Crystal, Space group, Case, Method, Remark, Result, measured
Zn7S4Se3, No. 160, "R3m-type order, 29% pairs of dissimilar atoms", PBEsol, -, formation energy -0.74 eV atom⁻¹, -
Bi3SbTe6, No. 160, "(001) biaxial strain, ε = -0.5%", GFN1-xTB (tight binding), -, strain energy per atom 0.287 meV per atom; mean biaxial stress (tension positive) -0.297 GPa, -
HfTi3O8, Pm, -, PW91, doubtful: it includes the strain energy of another functional's geometry, formation energy -3.22 eV atom⁻¹, -
LaSc2S4Br, P4/mmm, +3% shear strain between [001] and [100], MACE-MPA-0 (machine-learned potential), -, strain energy per atom 0.622 meV per atom; τ_shear 0.222 GPa, -
Be3ZnO3Te, Pm, -, PBE, doubtful: it includes the strain energy of another functional's geometry, formation energy -1.64 eV atom⁻¹, -
Cs2Sr2BrCl5, No. 139, -, r²SCAN, -, calculated band-gap energy 5.41 eV, -
SrCaHfTiO6, No. 216, -, SevenNet-l3i5 (machine-learned potential), -, V/N 13.0 Å³ per atom, -
alpha-NaOH, Cmcm, at 1.5 GPa, SevenNet-0 (machine-learned potential), -, V/N 10.7 Å³ per atom, NaOH (P21/m) at ambient pressure: volume 10.98 Å³/atom (diffraction)
KAgVF6, No. 216, -, PET-OMat-S (machine-learned potential), -, K_0 36 GPa, -
BaPI, No. 9, -, PBE, doubtful: the gap is so narrow that the bands may be inverted, harmonic mean of the directional hole effective masses 1.918 mₑ, -
Ge2SbGaTe5, No. 156, -, LDA, doubtful: it includes the strain energy of another functional's geometry, formation energy -0.10 eV atom⁻¹, -
Ga3SbN4, Amm2, -, MACE-MPA-0 (machine-learned potential), without LO-TO splitting, maximum zone-center phonon frequency (no LO-TO splitting) 514 1/cm, -
sodium metabismuthate (NaBiO3), No. 161, -, PBEsol, -, V/N 13.9 Å³ per atom, NaBiO3 (R-3): volume 14.30 Å³/atom (diffraction)
In8NAs4Sb3, No. 156, -, PBEsol, -, V/N 28.8 Å³ per atom, -
Y2HfTiO7, No. 8, "(010) biaxial strain, ε = -3%", LDA+U, -, CBM effective mass 2.53 mₑ, -
Ti2HfCN2, No. 156, "(0001) biaxial strain, ε = +2%", LDA, -, density of states within about 0.2 eV of the Fermi energy 0.343 states/eV per atom; strain energy per atom 13.38 meV per atom; mean biaxial stress (tension positive) 10.57 GPa, -
MgSn3O4, No. 8, -1.2% axial strain in the [001] direction, PBE0@PBE, -, calculated smallest direct gap 2.629 eV, -
Cs3CuO, No. 194, +0.5% axial strain in the [1-100] direction, PET-OMAD-S+D3(BJ) (machine-learned potential), -, V/N 33.1 Å³ per atom, -
barium ditelluride (BaTe2), No. 140, "(001) biaxial strain, ε = -1%", PBE, doubtful: the gap is so narrow that the bands may be inverted, harmonic mean of the directional hole effective masses 0.360 mₑ, -
CaH4ZnO4, -, sheet, WC, -, IP 4.38 eV, -
rock salt hafnium monoboride, No. 225, -, LDA, -, density of states within about 0.2 eV of the Fermi energy 0.529 states/eV per atom; average v_F 6.950 10⁵ m/s, -
PdSb, F-43m, -, PBE, -, formation energy -0.05 eV atom⁻¹, -
NiWMo2, No. 35, -0.8% axial strain in the [100] direction, PET-OMAD-S (machine-learned potential), -, strain energy per atom 0.610 meV per atom; σ_uniaxial (tensile > 0) -1.720 GPa, -
SnGe, No. 156, "+2% equibiaxial strain in (0001), other strain components zero", LDA, -, strain energy per atom 8.263 meV per atom; mean biaxial stress (tension positive) 2.252 GPa, -
lithium indium disulfide (LiInS2), No. 122, same cell size and shape as LiInSe2, PBE+D3(BJ), -, harmonic mean of the directional hole effective masses 0.655 mₑ, -
YMn2GeC, No. 63, antiferromagnetic order between adjacent (100) planes, optB86b-vdW, doubtful: it includes the strain energy of another functional's geometry, energy referenced to the solution from a ferromagnetic initial guess 45.13 meV per Mn atom, -
Mo4SSe7, No. 156, "(0001) biaxial strain, ε = +0.5%", PBE+D3(BJ), -, calculated band-gap energy 0.56 eV, -
Pb2SnTe4, No. 40, -, MACE-MPA-0 (machine-learned potential), -, V/N 37.7 Å³ per atom, -
In2GaAlS6, R3, -, MACE-MPA-0 (machine-learned potential), without LO-TO splitting, maximum zone-center phonon frequency (no LO-TO splitting) 328 1/cm, -
MgCdSe2, No. 156, -, PBE, -, ρ_calc 4.334 g/cc; average nearest-neighbor distance ⟨d_NN⟩ 2.620 Å; unit cell dimension a 4.315 Å; lattice constant c 7.001 Å; mean Cd-site bond distance (CN = 4) 2.667 Å, -
Mg2CdGeO4, No. 99, -, LDA, -, calculated smallest direct gap 0.984 eV, -
ferroelectric LiNbO3, R3c, -3% biaxial strain in the (11-20) plane, GLLB-SC, doubtful, CBM effective mass 1.32 mₑ, -